Computed values

MgO [Fm-3m], (110) surface, 19.3 Å film
functional: DFT-PBEsol
calculated band gap: 2.21 eV
lab value: bulk MgO (Fm-3m): band gap 7.8 eV

ThGe2, (001) surface slab, about 10 Å thick, with Hf for the outermost Th
functional: HSEsol
calculated band gap: 0.00 eV

RuPdGe2 [Pmn2_1], (010) surface, 11.6 Å film
functional: HSE03
calculated band gap: 0.00 eV

In2AlP2As [Cm], (010) surface, 10.3 Å film
functional: DFT-PBEsol
calculated band gap: 0.96 eV

MgZnH3F [Cm]
functional: r2SCANh
calculated band gap: 3.06 eV

In4AlP3As2 [Cm]
functional: DFT-PBE
calculated band gap: 0.61 eV

InGaO3 [R-3], (0001) surface, 18.8 Å film
functional: HSE06@PBE
calculated band gap: 3.31 eV
lab value: bulk InGaO3 (β-Ga2O3 type, C2/m): band gap 3.3 eV (approximate)

MgAu2TiGe2 [R3m], (11-20) surface, 8.6 Å film
functional: DFT-PBEsol
calculated band gap: 0.00 eV

CdZn2O3 [R3]
functional: DFT-PBEsol
calculated band gap: 0.16 eV

ZnSiN2 [R-3m]
functional: GLLB-SC
calculated band gap: 3.94 eV

TiAl, (110) surface slab, about 8 Å thick ({100} on the underlying cubic axes), with Hg for the outermost Al
functional: DFT-PBE
calculated band gap: 0.00 eV

GeS2 [P4_2/nmc], ultrathin sheet, 3 layers
functional: PBEsol+D3
calculated band gap: 1.11 eV
lab value: bulk GeS2 (amorphous): optical gap 3.2 eV (298 K, approximate)

Ga2AlAs3 [Cc]
functional: HSE06@PBE
calculated band gap: 1.68 eV

ordered Sn0.25Si0.75 [P2/m], (100) surface, 17.1 Å film, hydrogen-capped
functional: SCAN
calculated band gap: 0.55 eV

VSnS2Se2, ultrathin sheet
functional: PW91
calculated band gap: 0.00 eV

Be3B2O6 [P4_2/mnm]
functional: DFT-r2SCAN
calculated band gap: 8.46 eV